First-principles data

- C15 ZrMo2 in Fd-3m: r2SCAN+rVV10 density of electronic states g(E) within roughly 0.4 eV on either side of the Fermi level 0.560 states/eV per atom
- polar orthorhombic ZrO<sub>2</sub>, (100) face, 5.3 Å slab: PBE ionization potential (IP) 7.2 eV
- PbCdSTe in R3m, (11-20) surface, 8.5 Å film: PBE avg. NN distance r<sub>NN</sub> 2.607 Å, height difference between the highest and lowest nuclei in the film 7.650 Å, shortest interatomic distance d<sub>min</sub> 2.436 Å
- Hf<sub>4</sub>SSe<sub>6</sub>Te in Pm, Cl<sub>Se</sub> defect (site 4 of 6), 1/12 substitution: optB88-vdW (remark: doubtful: it includes the strain energy of another functional's geometry) substitution energy -0.5 eV
- In<sub>5</sub>GaN<sub>6</sub> in P31m, (10-10) face, 10.4 Å slab: optB88-vdW ionization potential (IP) 5.5 eV
- beta-GaSe, two-dimensional (2D) nanosheet, 1 monolayer: LAK theoretical E<sub>g</sub> 2.9 eV; vs experiment: GaSe (P63/mmc): band gap 3.0 eV (film, doped, 2 layers, 77 K, scanning tunnelling spectroscopy)
- BC<sub>2</sub>P in Pmm2: PBEsol unit cell dimension a 2.836 Å, unit cell dimension b 2.845 Å, unit-cell parameter c 4.077 Å, ρ 3.321 g/cc, avg. NN distance r<sub>NN</sub> 1.701 Å, average distance between P and its 4 nearest neighbours 1.841 Å
- In4S5Se in C2: LDA theoretical widest gap in the density of states around E<sub>F</sub> 0.271 eV, theoretical energy separation between the highest filled and lowest empty states 0.271 eV
- In<sub>2</sub>GaP<sub>2</sub>As in Imm2, (010) face, 4.2 Å slab: PBE electron affinity χ 3.9 eV
- ordered Mg<sub>0.5</sub>Zn<sub>0.5</sub>O in R-3m: r2SCAN+D3(BJ)-ATM average volume per atom 9 Å^3/atom
- As<sub>2</sub>Se<sub>3</sub> in P2<sub>1</sub>/c, two-dimensional (2D) nanosheet, 2-layer slab: LDA theoretical E<sub>g</sub> 1.0 eV; vs experiment: bulk As2Se3 (P21/c): band gap 1.8 eV
- B<sub>2</sub>NP in P3m1, (11-20) face, 4.3 Å slab: LDA (remark: doubtful: it includes the strain energy of another functional's geometry) specific surface energy 0.9 J m-2